formula  space group  case  method  remark  result  experimental value
SiO2 on Si0.75Ge0.25(001) strained to Si  -  Si dangling bond (backed by two Si and one Ge, a centre of the Pb family) near the interface, 0.9 Å into the Si0.75Ge0.25 from interface 1, total charge 0, reaction: Si• + H2 → Si-H + H  RPBE  one path at one site in one model; the released atom ends up bonded, not free; the same calculation in HSE06 missed its lab check  forward activation energy 1.28 eV  -
amorphous In-Ga-Zn-O (In:Ga:Zn = 1:4:1)  -  Ga atom (with a share of the trapped electrons; neighbours O at 1.89, 1.97 and 1.99 Å; nearest metal Zn at 2.37 Å; 2.51 Å from the defect) at interstitial H (charge -1; as a hydroxyl; nearest metals Ga at 2.4 Å, Ga at 2.4 Å, Ga at 2.4 Å, Ga at 2.5 Å and Ga at 2.8 Å)  LAK on r2SCAN geometries  such values missed their lab check; a learned potential made the glass; it may ionize in a larger cell; metals trap two of the electrons, and in HSE06 such forms are almost never as stable as charge +1  ⁷¹Ga quadrupole coupling constant (C_Q) -29.9 MHz; quadrupolar asymmetry 0.17  -
gaseous InCl(NH3)  -  name: amminechloroindium  binary-encounter-Bethe (BEB) theory on Hartree-Fock orbitals with an ωB97M-V threshold  not checked against measurements  total electron-impact ionization cross section at 10 eV 0.336 Å²; total electron-impact ionization cross section at 12 eV 1.05 Å²; total electron-impact ionization cross section at 15 eV 2.66 Å²; total electron-impact ionization cross section at 20 eV 4.98 Å²; total electron-impact ionization cross section at 30 eV 7.93 Å²; total electron-impact ionization cross section at 50 eV 10.3 Å²  -
amorphous SiO2 film surface with an areal OH density of 4.1/nm²  -  reaction O-H* + RuO4 → O-RuO3(OH)* at a full inhibitor layer of trimethoxy(propyl)silane (bound by Si(nPr)(OMe)3 + H* → SiC5H13O2* + CH4O; 2.8 per nm²), 1.45 nm² cell, gas at 10 Pa  transition-state theory on HSE06-D3(BJ)//r2SCAN+rVV10  not checked against measurements; an unconfirmed saddle; one patch of a glass that a learned potential made; the slab has a lower form; with estimated vibrations  log10(k/s⁻¹) from the adsorbed state at 250 °C -8.8  -
amorphous WO3 with 4.1 OH per nm² (a model of tungsten's native oxide)  -  reaction Hf(NO3)4 → Hf(NO3)3* + NO3*, 1.46 nm² cell, gas at 10 Pa  transition-state theory on r2SCAN+rVV10  this method missed its lab check on sticking probabilities; one patch of a glass that a learned potential made; the product can fall back, so it assumes a further step that takes 1 s; the saddle covers only part of the step; with estimated vibrations  log10 of the net turnover frequency in s⁻¹ at 150 °C, neglecting competing reactions -1.0; log10 of the net turnover frequency in s⁻¹ at 250 °C, neglecting competing reactions -2.9; log10 of the net turnover frequency in s⁻¹ at 350 °C, neglecting competing reactions -4.7; log10 of the net turnover frequency in s⁻¹ at 450 °C, neglecting competing reactions -6.1  -
gaseous Sr(OH)2  -  name: dihydroxostrontium  ωB97M-V//ωB97X-D3(BJ)  not checked against measurements  ionization energy without geometry relaxation 9.43 eV; adiabatic ionisation potential (AIP) 8.41 eV; vertical electron affinity EA_v 0.18 eV; EA_ad 0.29 eV; vertical detachment energy (VDE) of the anion 0.38 eV  -
Ge-doped polar orthorhombic Hf0.5Zr0.5O2 (Pca2₁) with Ge on 6.25% of cation sites  -  (001) film at -2% biaxial strain, one quasi-random Hf15Zr15Ge2O64 cell, uniform polarization reversal through the tetragonal structure  HSE06 on r2SCAN+rVV10 geometries  -  computed E_gap (at the transition state) 5.7 eV  -
transfer of the cyclo-CCHCHCHCH ligand from the Ru adatom of Ru(cyclo-CCHCHCHCH)* to the Ru(10-11) surface  -  -  harmonic transition-state theory on rev-vdW-DF2  this method missed its lab check on barriers  log10 of the forward rate coefficient in s⁻¹ at 200 °C 6.5; log10 of the forward rate coefficient in s⁻¹ at 300 °C 7.7; log10 of the forward rate coefficient in s⁻¹ at 400 °C 8.6; log10 of the reverse rate constant in s⁻¹ at 300 °C, per site at unit coverages 7.1  -
underdense amorphous InGaZnO4 of density 5.53 g/cm³  -  Zn atom (neighbours O at 1.90, 1.99, 2.02, 2.21 and 2.36 Å; nearest metal Ga at 2.78 Å), defect-free, quenched sample 5  r2SCAN ΔSCF  not checked against measurements; a learned potential made the glass  ΔEB(Zn 2p) with respect to the pristine-film Zn average 0.09 eV  -
aqueous Ge(OH)3-Cl + HF2⁻ reaction (Ge-Cl bond broken)  -  3 further explicit waters, etchant at 1 mol/L, associative path  r2SCAN-D4/SMD//B3LYP-D4  this method missed its lab check; the change with temperature is unreliable  lg(k/s⁻¹) per bond from Eyring theory at 80 °C and c(etchant) = 1 mol/L 9.9  -
Al/Ni-terminated NiAl(110) with one Ni atom 2.1 Å below the surface replaced by F  -  -  BEEF-vdW on rescaled rev-vdW-DF2 geometries  the same calculation in rev-vdW-DF2 missed its lab check on pure metals  E_sub (F from HF(g) − ½ H2(g), Ni to FM bulk Ni) 1.80 eV; E_segr from a like site at 4.2 Å depth to this site (negative if exothermic) -0.09 eV  -
post-reactive complex in the gas-phase abstraction reaction of TiCl4 with SiH3 to give TiCl3 and SiH3Cl  -  doublet  ωB97X-D3(BJ)  -  S − ΣS(free reactants) at 298 K, 1 bar -118.2 J/(mol K); overall charge on the first reactant's atoms by Hirshfeld (stockholder) partitioning -0.23 e; net spin population on the first reactant fragment 0.99  -
gaseous AlH(OH)2  -  name: hydridodihydroxoaluminium  binary-encounter-Bethe (BEB) theory on Hartree-Fock orbitals with an ωB97M-V threshold  not checked against measurements  total electron-impact ionization cross section at 12 eV 0.0307 Å²; total electron-impact ionization cross section at 15 eV 0.520 Å²; total electron-impact ionization cross section at 20 eV 1.88 Å²; total electron-impact ionization cross section at 30 eV 3.98 Å²; total electron-impact ionization cross section at 50 eV 5.81 Å²; total electron-impact ionization cross section at 70 eV 6.34 Å²  -
otherwise H-saturated Si(110) surface  -  band of the symmetric Ge-H stretch of GeH3 bonded to Si (one mode per cell) at the reacting site before the step GeH3* → GeH* + H2(g) (at two bonded surface atoms (Si-GeH3 and Si-H)), 1.3 nm² cell  rev-vdW-DF2  -  ⟨d⟩ of the stretching bonds 1.544 Å  -
added Al atom in a-Sc2O3  -  mean over cells' lowest sites  DD-PBE0 on r2SCAN geometries  not checked against measurements; a learned potential made the glass; charge or spin leaves the guest in some cells; an electronic state is unsure; this method may prefer other sites; a charge between them is left out, as it didn't stay on the guest  E(+3/+1) - E_VBM 4.84 eV  -
hydroxylated β-Ga2O3(010) (terminal OH: 5.8 nm⁻², bridging OH: 5.8 nm⁻²) after 0.7 OH → Cl substitutions per nm²  -  1.37 nm² cell  r2SCAN+rVV10  -  broken backbonds per supercell 0.0  -
splitting of CH2CCHCCH* into CH2CCHC* and CH* on the (010) face of NiSi terminated by nickel and silicon (b the shortest axis, c the longest)  -  -  rev-vdW-DF2  -  C–C distance at the transition state (breaking bond) 2.55 Å; magnitude of the TS imaginary frequency with the slab atoms held fixed 296 cm-1; Bader charge on the adsorbate in the transition state (net) -3.06 e; ZPE(TS) − ZPE(reactant state) -0.09 eV  -
WC-type NbN  -  -  r2SCAN  -  unit cell dimension a 2.953 Å; cell length c 2.876 Å  a = 2.94, c = 2.79 Å (diffraction)
the gas-phase ion-pair formation e⁻ + Co(SiH3)(CO)2 → Co(CO)2⁺ + SiH3⁻ + e⁻  -  -  ωB97M-V//ωB97X-D3(BJ)  not checked against measurements; a ground state's spin is unsure  thermochemical onset at 0 K 7.19 eV  -
reaction [In(OH)3–OSi(OH)3]⁻(aq) + HCl(aq) (In–O cleavage, In silicate cluster model)  -  3 further explicit waters, etchant at 1 mol/L, its parts already together, an alternative to the lowest path found, a path on which the metal first binds the new group  r2SCAN-D4/SMD//B3LYP-D4  this method missed its lab check; the metal has fewer neighbors than in many solids, so may react far more easily than its film; the metal may hold too few waters; ωB97M-V's barriers on metals are below measured ones; forms with a further bridge, which can be much lower, were left out  effective activation Gibbs energy at 25 °C (maximum rise above the lowest preceding minimum, reactants included) 28.7 kJ mol⁻¹  -
aqueous-phase Ge-O bond scission by HF in the SiGe oxide model cluster GeF3-OSiH3  -  3 further explicit waters, etchant at 1 mol/L, associative path  ωB97M-V/SMD//B3LYP-D4  this method missed its lab check  electronic energy of the reactant complex relative to the isolated reactants -19.4 kJ mol⁻¹; electronic energy of intermediate 1 (adduct) referenced to the infinitely separated reactants -72.0 kJ mol⁻¹; electronic energy of the second transition state relative to the separated reactants (Ge-F forms and H transfer) -64.5 kJ/mol; electronic energy of the second reaction intermediate (adduct) measured from the reactants at infinite separation -116.7 kJ mol⁻¹; electronic energy of the third transition state (hydrogen transfer) with respect to the separated reactants -116.7 kJ mol⁻¹; electronic energy of adduct INT3 minus the sum of the electronic energies of the isolated reactants -120.7 kJ mol⁻¹  -
diamond(111), with one H on each top C atom  -  reaction C-H* + MoO2Cl2 → C-MoO2Cl* + HCl (ligand exchange on a hydrogen-ended surface), 0.88 nm² cell  HSE06-D3(BJ)//r2SCAN+rVV10 with a ωB97M-V cluster correction  not checked against measurements; its electronic state is in doubt  barrier height referenced to the adsorbed state 3.84 eV; overall kinetic barrier for reaction and desorption (largest cumulative climb between any state and a later one) 3.84 eV  -
PH3 on TiN(111) with surface NH groups at full coverage in the next nitrogen lattice positions  -  coverage 1.08 per nm², intact  r2SCAN+rVV10  an idealized termination  shortest non-bonded adsorbate P to surface H distance 2.83 Å; largest P-H bond length change, adsorbed minus free molecule 0.002 Å  -
P63mc 4H-SiC with 1.56% substitution of C by P (7.6×10²⁰ cm⁻³)  -  periodic array of neutral dopants, site beside 4 Si (hexagonal), at the undoped r2SCAN lattice, site symmetry 3m, no spin-orbit coupling  HSE06 on r2SCAN geometries  not checked against measurements; another form is close in energy, and other methods may prefer it  free-electron-to-donor ratio n/ND 1  -
F-loss channel forming CF3CFCFO⁻ in DEA to gaseous C2F5COF  -  parent molecule: pentafluoropropionyl fluoride  PBE0-D3(BJ)//ωB97X-D3(BJ)  not checked against measurements  thermochemical onset at 0 K 1.47 eV  -
SnS-structured monolayer GeSe  -  uniform polarization reversal at fixed lattice, s is the path length over all atoms  r2SCAN+rVV10  not checked against measurements  polar displacement of the metal atoms along the armchair direction at s = 0.16 Å 0.51 Å; polar displacement of the metal atoms along the armchair direction at s = 0.37 Å 0.37 Å; polar displacement of the metal atoms along the armchair direction at s = 0.6 Å 0.21 Å; polar displacement of the metal atoms along the armchair direction at s = 0.91 Å 0.03 Å; polar displacement of the metal atoms along the armchair direction at s = 1.12 Å 0.00 Å  -
Si-site S at the symmetric tilt grain boundary with (114) boundary plane and [1-10] tilt axis in C11b MoSi2  -  one solute atom per 0.81 nm²  r2SCAN  not checked against measurements  lowest segregation energy, referenced to a substitutional site in bulk MoSi2 (negative values favour segregation) -1.34 eV  -
clean Si(001)-(2×1) with one top-layer Sn neighbour that is not bonded to the reaction site, at the nearest like site  -  reaction AsH3(g) → AsH2* + H* (dissociative adsorption) at the two atoms of one dimer (bare Si and bare Si), 2.36 nm² cell  transition-state theory on HSE06-D3(BJ)//r2SCAN+rVV10  r2SCAN+rVV10 missed its lab check on barriers; the adsorbed state is at another site  log10 of the surface reaction rate constant in s⁻¹, starting from the adsorbed state, at 400 °C 7.9; log10 of the surface reaction rate constant in s⁻¹, starting from the adsorbed state, at 600 °C 9.0; log10 of the surface reaction rate constant in s⁻¹, starting from the adsorbed state, at 800 °C 9.7; log10 of the surface reaction rate constant in s⁻¹, starting from the adsorbed state, at 1000 °C 10.1  -
perovskite SrTiO3 with 4 Ca for Sr in 8 formula units  -  one quasi-random cell, stress-free, space group Pmm2, pseudocubic axes a ≤ b ≤ c  r2SCAN+rVV10  not checked against measurements; the perovskite cell's tilts and polarity may come from its cation order; the cell is polar, so this may be a frozen ferroelectric's response; omits the quantum motion that keeps real SrTiO3 non-polar; includes local shifts around the defects  ionic polarization calculated from formal charges 28.3 μC cm⁻²  -
amorphous In-Ga-Zn-O (In:Ga:Zn = 4:1:1)  -  O atom (bonded to 4 In; 3.33 Å from the defect) at an O vacancy (charge +2; the missing O was bonded to 4 In; nearest metals In at 2.2 Å, In at 2.2 Å, In at 2.7 Å, In at 3.4 Å and In at 3.7 Å)  r2SCAN  such values missed their lab check; a learned potential made the glass; includes a lasting rearrangement of the glass  ¹⁷O C_Q -2.30 MHz; quadrupolar asymmetry 0.66  -
O-vacancy defect near the interface of an amorphous HfO2 film on amorphous InGaZn4O7  -  5.4 Å into the amorphous HfO2 from interface 1, at a site bonded to 3 Hf  HISS  one site in one model; shallow levels aren't counted; the defect moves or rebonds away from this site; a lower structure may be missing  q for E_VBM ≤ EF ≤ E_CBM in a-InGaZn4O7 2 e  -
Al2IrLi  No. 225  r2SCAN structure  LAK + Boltzmann transport with a constant mean free path  not checked against measurements  orbital magnetoresistance with the field perpendicular to the current (three-axis average, field × mean free path = 100 T nm) 0.42 %; orbital magnetoresistance with the field perpendicular to the current (three-axis average, field × mean free path = 1000 T nm) 16 %; orbital LMR at B × MFP = 100 T nm (mean of three axes) 0.29 %; orbital LMR at B × MFP = 1000 T nm (mean of three axes) 11 %  -